Pb7V4O8F18 (P21/c): calculated and measured properties

### Volume
| source | value | notes |
|---|---|---|
| measured | 13.87 Å³/atom | 100 K, diffraction |
| r2SCAN | 13.89 Å³/atom | calculated |